Experiment gives O2S (Aea2) at ambient pressure a volume of 18.45 Å³/atom (143 K, diffraction). PET-OMat-S+D3(BJ) (machine-learned potential) gives O2S (P2_12_12_1, No. 19) (under 8 GPa) a cell volume per atom of 12.7 Å³ per atom. MACE-MPA-0+D3(BJ) (machine-learned potential) gives Ge3S8Si (I-42m, No. 121) a cell volume per atom of 21.7 Å³ per atom. r²SCAN gives K2CdBr4 (C2/m) a cell volume per atom of 31.9 Å³ per atom. rev-vdW-DF2 gives TiW3 (Immm, No. 71) a cell volume per atom of 15.8 Å³ per atom. GGA-PBEsol predicts that AlSr (P6_3/mmc, No. 194) has a cell volume per atom of 35.8 Å³ per atom. LDA gives beta-CNb2 (P-31m, No. 162) a cell volume per atom of 13.5 Å³ per atom. r²SCAN gives AgCdSn2Sr (I-4m2, No. 119) a cell volume per atom of 26.8 Å³ per atom. GGA-PBEsol predicts that Cd3Se3TeZn (P3m1, No. 156) has a cell volume per atom of 28.1 Å³ per atom.